RaMoF6 in R-3m by TASK → largest spin moment on one atom 1.850 μB
ordered In0.6Ga0.4P in C2, neutral In vacancy (site 2 of 2), 30-atom cell by DD-RSH-CAM (remark: doubtful: the moment doesn't fit the electron count, so bands are partly filled on this k-mesh) → theoretical widest gap near the Fermi level 0.895 eV, theoretical gap between filled and empty levels 0.000 eV, net spin moment of the cell 2.75 μB, largest spin moment on one atom 0.421 μB
Cu4In3GaO8 in P2/m, S substitutional on O (site 3 of 4), 1 in 16 by r²SCAN → substitution energy 2.62 eV
full-Heusler TiNi2Sn by HSE12s+SOC → density of states within about 0.2 eV of the Fermi level 0.381 states/eV per atom, mean Fermi velocity 4.909 10⁵ m/s
BaWN3 in P1, neutral N vacancy (site 4 of 6), 30-atom cell, from the pure elements by r²SCAN → defect formation energy 2.72 eV
WPtNi(100) surface in I4mm, 6.8 Å film by PBEsol → work function 4.86 eV
MgHf3Ti2Ni6 in Immm by BLYP → density of states within about 0.4 eV of the Fermi level 0.886 states/eV per atom
Sr2ZnPBi(010) surface in P2_1/m, 6.7 Å film by PBEsol → electron affinity 3.11 eV
Sr2Rh3Pt in R-3m by r²SCAN → density of states within about 0.4 eV of the Fermi level 0.827 states/eV per atom
La3LuTe2SeS in Pm by r²SCAN → transverse speed of sound in a polycrystal 2.205 km/s, elastic Debye temperature 238.7 K
ZrVO4 in C2/m by r²SCAN → largest spin moment on one atom 0.794 μB
Zr5Fe4Rh in P4/mmm by r²SCAN → energy of formation -0.21 eV/atom
Cd3Zn2Se2Te3 in R3m, (11-20) surface, 8.7 Å film by BEEF-vdW (remark: doubtful: it includes the strain energy of another functional's geometry) → surface energy 0.26 J/m2
Na2SnBr4 in Cmmm, neutral Sn interstitial, 28-atom cell, from the pure elements by r²SCAN → defect formation energy 2.14 eV
Ir3Cu in C2/m, neutral antisite Cu on the Ir sublattice (next to 4 Cu and 8 Ir), 36-atom cell, Ir-rich by r²SCAN → defect formation energy 0.11 eV
PdBiSe in P3m1, neutral N interstitial, 27-atom cell, from the pure elements by PET-MAD-S 1.6 (machine-learned potential) → defect formation energy 2.02 eV
ZnInPS in Cm by HSE06 → volume 23.1 Å³/atom
SnS2 in I-42d, Bi substitutional on Sn, 1 in 10 by DD-r2SCANH → theoretical gap between filled and empty levels 1.552 eV, net spin moment of the cell 1 μB, largest spin moment on one atom 0.161 μB
scheelite TmVO4 by HSE06 → theoretical band gap 0.00 eV; vs expt.: TmVO4 (I41/amd): band gap = 3.7 eV (optical measurement)
tetragonal Nb4N3, Ce substitutional on Nb (4-fold site), 25% Ce by r²SCAN → lattice constant c 9.272 Å, mean distance from the doped site to its 4 nearest neighbours 2.373 Å, change in volume per atom 12.69 %
MoRu2, (0001) film, about 13 Å thick, with Co for the outermost Ru by LDA → net moment 0.12 μB/atom
Pt3Cu4 in R3, neutral Cu vacancy (site 1 of 2), 28-atom cell, Pt-rich by PBEsol → defect formation energy 1.32 eV
LaScIn in P4/nmm, Sn substitutional on In, 1 in 8 by r²SCAN → lattice constant a 4.722 Å, lattice constant c 8.070 Å, mean distance from the doped site to its 9 nearest neighbours 3.252 Å, change in volume per atom -0.506 %
Cs2SnHgBr6 in Fm-3m, neutral Sn vacancy, 40-atom cell, from the pure elements by MS1 (remark: doubtful: it includes the strain energy of another functional's geometry) → defect formation energy 0.71 eV
MnAu2Al in P4/mmm by PBEsol+DMFT (remark: not the ground state) → largest lasting moment of a d shell in the paramagnet 3.710 μB, largest instantaneous moment of a d shell 3.810 μB
ZrInSn in Cmcm, neutral In vacancy, 36-atom cell, from the pure elements by PBEsol → defect formation energy 1.41 eV
CdIn5Al2Sb8 in I-4, far pair by r2SCAN+rVV10+SOC (remark: doubtful: it includes the strain energy of another functional's geometry) → interaction energy of the pair (negative for attraction) 0.166 eV
Mg3Sc4Ru(110) surface in P4/mmm, 11.4 Å film by r2SCAN+SOC (remark: doubtful) → density of states within about 0.2 eV of the Fermi level 0.995 states/eV per atom
W2Fe3P in P6_3/mmc by HSE06 → largest spin moment on one atom 2.762 μB
RbP2H3O6 in P-1, Si substitutional on P (site 2 of 2), 1 in 4 by GW (G0W0@r2SCAN) → theoretical widest gap near the Fermi level 3.974 eV, theoretical gap between filled and empty levels 3.498 eV
Cd3Zn3S4Se2 in P-4m2, neutral antisite Cd on the Zn sublattice (next to 2 S and 2 Se), 24-atom cell, from the pure elements by PBEsol → defect formation energy 0.32 eV
CaAg6In6 in C2/m, neutral C interstitial defect, 26-atom cell, from the pure elements by LDA (remark: doubtful: it includes the strain energy of another functional's geometry) → defect formation energy 3.34 eV